DFT results

r2SCAN run on corundum (Al2O3), (0001) facet, 10.8 Å thick film finished: conduction band minimum below the vacuum level = 1.28 eV [expt.: Al2O3 (phase not stated): electron affinity 1.92 eV]
r2SCAN run on (110)-oriented Li4NH surface (space group I41/a), 8.5 Å thick film finished: surface formation energy = 0.87 J/m2
HSE06@PBE run on kotoite (Mg3B2O6) finished: calculated E_gap = 7.30 eV
r2SCAN run on Na3BSe2S (space group Cc) finished: average nearest-neighbor distance for sulfur atoms = 1.806 Å, average nearest-neighbor distance for selenium atoms = 1.997 Å
PBE run on (11-20)-oriented NiAs-type CrTe surface, 6.2 Å thick film finished: surface formation energy = 0.52 J/m2
PBEsol run on MnCoGe2 (space group P6/mmm), Ir substituting for Co, 1 in 9 finished: average DOS within approximately ±0.4 eV of the Fermi level = 0.652 states/eV per atom, spin polarization near the Fermi level = 10.49 %, total spin moment per cell = 15.27 Bohr magnetons, max. atomic spin moment m_s = 1.857 Bohr magnetons
LDA run on Ge3SiO8 (space group P2/m), neutral Ge vacancy (site 2 of 2), 48-atom cell, from the pure elements (remark: doubtful: it includes the strain energy of another functional's geometry) finished: formation energy E_f = 12.25 eV
PBEsol run on (110)-oriented full-Heusler Co2MnSi surface, 5.9 Å thick film finished: work function = 4.86 eV
WC run on Al4Zn3Mg3N8 (space group C2) finished: calculated E_gap = 1.90 eV
r2SCAN+rVV10 run on BiSbO4 (space group Cmmm), neutral vacant Bi site, 24-atom supercell, referenced to the pure elements (remark: doubtful: it includes the strain energy of another functional's geometry) finished: formation energy E_f = 5.96 eV
PBE run on In4CdZnO8 (space group F-43m) finished: E_f = -1.46 eV atom⁻¹
HSE06@PBE run on trirutile Ta2MgO6 finished: calculated E_g^dir = 4.705 eV [expt.: band gap 4.28 eV (absorption edge in optical transmission)]
PBEsol run on (110)-oriented TlMg2Ba surface (space group Fm-3m), 5.4 Å thick film (remark: doubtful) finished: average DOS within approximately ±0.2 eV of the Fermi level = 0.871 states/eV per atom
PBEsol run on NiPt7 (space group P4/mmm), far pair finished: average DOS within approximately ±0.4 eV of the Fermi level = 1.517 states/eV per atom, spin polarization near the Fermi level = -16.06 %, total spin moment per cell = 4.185 Bohr magnetons, max. atomic spin moment m_s = 0.772 Bohr magnetons
PET-OMAD-S (machine-learned potential) run on Pb4Pt (space group Ccce) finished: cell volume per atom = 27.2 Å³/atom [expt.: Pb4Pt (P4/nbm): volume 26.55 Å³/atom (diffraction)]
PBEsol run on GaAlPSb (space group R3m), (11-20) surface, 6.2 Å film finished: work function = 5.03 eV
PBE run on TaZrCu (space group I4mm), (100) surface, 7.2 Å film finished: average DOS within approximately ±0.2 eV of the Fermi level = 1.043 states/eV per atom
PBEsol run on Ga2PSb (space group P3m1), neutral vacant P site, 36-atom supercell, referenced to the pure elements finished: formation energy E_f = 1.63 eV
PBEsol run on (001)-oriented W6Ta surface (space group C2/m), 14.0 Å thick film finished: work function = 4.15 eV
r2SCAN run on (110)-oriented Al4CoRh2Ru surface (space group P4mm), 8.3 Å thick film finished: work function = 4.79 eV
HSE06@PBE run on LiAlO2 (space group P41212), (001) surface, 4.7 Å film finished: calculated E_g^dir = 5.096 eV
PBE run on (100)-oriented Al4Cu3 surface (space group C2/m), 4.3 Å thick film finished: average DOS within approximately ±0.2 eV of the Fermi level = 0.363 states/eV per atom
LDA run on (100)-oriented AuNi2 surface (space group C2/m), 13.1 Å thick film finished: work function = 5.32 eV
LDA run on (110)-oriented VTiSi4 surface (space group F222), 4.0 Å thick film finished: average DOS within approximately ±0.2 eV of the Fermi level = 0.633 states/eV per atom